- NpB₆ in #123: PET-OMat-S (machine-learned potential) average volume per atom 9.7 Å³ per atom
- YCu₂Si₂ in #139, pressure: 16 GPa: MACE-MPA-0 (machine-learned potential) average volume per atom 14.3 Å³ per atom
- In₂Al₂NAs₃ in #156: GFN1-xTB (tight binding) average volume per atom 21.8 Å³ per atom
- Zr₂YSe₄ in #10: GFN1-xTB (tight binding) (remark: doubtful: it relaxed to a cell whose proportions differ from the given one's by over 8%) average volume per atom 26.0 Å³ per atom
- In₄NAs₃ in #156: GGA-PBEsol average volume per atom 24.8 Å³ per atom
- NbW2Pt2Al4 in C222, at 4 GPa: r²SCAN average volume per atom 15.2 Å³ per atom
- MgCd₃S₃Se in #42: r²SCAN average volume per atom 20.4 Å³ per atom
- Ru₅Mn₃ in #139: r²SCAN (remark: not the ground state; doubtful) average volume per atom 13.7 Å³ per atom
- pyrochlore Y₂V₂O₇, +2.25% biaxial strain parallel to (111): SevenNet-0 (machine-learned potential) average volume per atom 12.0 Å³ per atom
- BeMg2SeTe2 in Imm2, +1.2% biaxial strain in the (010) plane: r²SCAN average volume per atom 27.7 Å³ per atom
- Ca3GeO in Imma: r²SCAN average volume per atom 20.9 Å³ per atom [observed: Ca3GeO (Pm-3m): volume = 21.14 Å³/atom (diffraction)]
- Pb3Si3N8 in P-6, -0.8% biaxial strain in the (0001) plane: GGA-PBEsol average volume per atom 13.5 Å³ per atom